With r²SCAN+SOC, we obtain for the (001) surface of LaRhBN (P4/nmm) (14.9 Å film) (remark: doubtful: it includes the strain energy of another functional's geometry) a surface energy of 1.0 J/m2.

With r²SCAN, we obtain for Ag8Sb (I4/mmm, tetragonal) a density of states within about 0.2 eV of the Fermi level of 0.256 states/eV per atom.

With HSE, we obtain for the neutral Cd vacancy (V_Cd) (site 2 of 2) in Cd2HgZn2Te5 (Cm, monoclinic) (supercell size: 30 atoms) a computed gap between filled and empty levels of 0.000 eV.

Calculations on Ga-site Al (Al_Ga) (site 2 of 3) in Y2RuNi3Ga4 (P-4m2, tetragonal) (1 in every 16 substituted) with GGA-PBEsol yield a density of states within about 0.4 eV of the Fermi level of 0.615 states/eV per atom.

Calculations on Ti-site Se (Se_Ti) in cubic SrTiO3 (Pm-3m, cubic) (1 in every 8 substituted) with HSE (remark: doubtful: the cell's symmetry or starting geometry may have kept it from a lower structure) yield a computed widest gap near the Fermi level of 1.612 eV and a computed gap between filled and empty levels of 1.612 eV. Experiment gives undoped SrTiO3 (perovskite, Pm-3m) a band gap of 3.3 eV.

Calculations on In4Al7GeP12 (P1, triclinic) (middle pair) with r²SCAN+D3(BJ)-ATM yield a computed widest gap near the Fermi level of 1.159 eV and a computed gap between filled and empty levels of 0.363 eV.

With r²SCAN, we obtain for the neutral Ni vacancy (V_Ni) (next to 2 Co, 4 Ni and 6 Pt) in CoPt4Ni3 (C2/m, monoclinic) (supercell size: 24 atoms) a mean outward shift of the defect site's first shell of neighbours of -0.009 Å and a largest shift of a host atom of 0.068 Å.

Calculations on Mg substituting for Zn in chalcopyrite ZnSiAs2 (I-42d) (1 in 10) with HSE yield a substitution energy of -0.4 eV.

With r²SCAN, we obtain for Se-site Cl (Cl_Se) in Tl3VSe4 (I-43m, cubic) (1 in every 16 substituted) a net spin moment of the cell of 1.001 μB and a largest spin moment on one atom of 1.210 μB.

With HISS, we obtain for Ba4Sr2AlGaO2 (I4/mmm, tetragonal) a transverse speed of sound in a polycrystal of 2.268 km/s and an elastic Debye temperature of 238.9 K.

Calculations on Pt-site Pb (Pb_Pt) in alpha-Pt2Si (1 in every 16 substituted) with optB86b-vdW (remark: doubtful: it includes the strain energy of another functional's geometry) yield a substitution energy of 3.9 eV.

With HSE, we obtain for the (11-20) surface plane of CsCrSe2 (R-3m, rhombohedral) (9.6 Å slab) a largest spin moment on one atom of 3.286 μB.